When the (0001) surface of Ho2ScHfRe4Os4 [P3m1] is calculated with r2SCAN meta-GGA, the surface energy γ is 2.49 J m-2.
When CsRh3O6 (001) [C2/m] is calculated with r2SCAN meta-GGA, the work function φ is 2.63 eV.
When BiAs3O9 [Cc] is calculated with r2SCAN meta-GGA, the B0 is 24 GPa.
When antiperovskite Rb3AuO [Pm-3m] is calculated with r2SCAN+rVV10, the volume per atom is 32.4 A^3/atom. Experimentally, Rb3AuO (Pm-3m) has a volume of 33.29 Å³/atom (diffraction).
When Ga2GeTe4 (0001) [R-3m] is calculated with r2SCAN+rVV10, the surface energy γ is 0.12 J m-2.
When CuGaSiTe4 [I-4] is calculated with r2SCAN meta-GGA, the high-frequency dielectric constant ε∞ (r2SCAN) is 11.25.
When MgPd4 (111) [P2_13] is calculated with r2SCAN meta-GGA, the surface energy γ is 1.48 J m-2.
We ran r2SCAN meta-GGA on RbTiO2 [R-3m] and found that its rigidity modulus is 61 GPa and its modulus of elasticity is 155 GPa.